DFT-r2SCAN run on KRbIn₂As₂O [Cm] finished: volume = 26.9 Å³/atom
vdW-DF-cx run on Mg₃BN₃ [P4/mmm], (001)-plane biaxial strain: +3% finished: volume = 11.3 Å³/atom; vs measured: unstrained Mg3BN3 (P63/mmc): volume 12.46 Å³/atom (diffraction)
DFT-PBEsol run on LaAg₂Zn [R-3m] finished: volume = 21.8 Å³/atom
WC run on Li₂Ba₂ZrS₅ [C2/m], (001)-plane biaxial strain: +1% finished: volume = 23.1 Å³/atom
PET-OMat-S (machine-learned potential) run on HfTaW₄C₄ [P2/m] finished: volume = 12.3 Å³/atom
PET-OMAD-S (machine-learned potential) run on CuAl₂AsSe₂ [I-4m2] finished: volume = 21.8 Å³/atom
SG4 run on Zn2Cu3Ge [R-3m] finished: volume = 13.3 Å³/atom
WC run on Ba₂SrAs₂ [P-3m1] finished: volume = 35.4 Å³/atom
DFT-HSE06 run on Ag2Pb2S3 [C2/m] finished: volume = 25.6 Å³/atom
SevenNet-0 (machine-learned potential) run on K₃RbZnAs₂ [R3m] finished: volume = 38.8 Å³/atom
rVV10 run on Sr₃Bi₂Se₄Te₂ [R-3m] finished: volume = 32.6 Å³/atom
WC run on W₃Si₄ [I4/mmm] finished: volume = 13.8 Å³/atom